Computed values

monoclinic YCl₃ [C2/m]; HSE06+D3; calculated least direct gap 5.99 eV
Bi2Fe4O9 [Pbam]; HSEsol; spin moment of Fe 3.96 μB; spin moment of O 0.18 μB [measured: ordered moment 3.52 μB (single crystal, for Fe, 15 K, single-crystal neutron diffraction)]
cubic InHfPd₂ [Fm3̄m]; vdW-DF-cx; lattice constant a 6.510 Å [measured: a = 6.53 Å (polycrystal, powder XRD)]
garnet-type Al₂Co₃Si₃O₁₂; B3LYP; energy of formation -2.62 eV per atom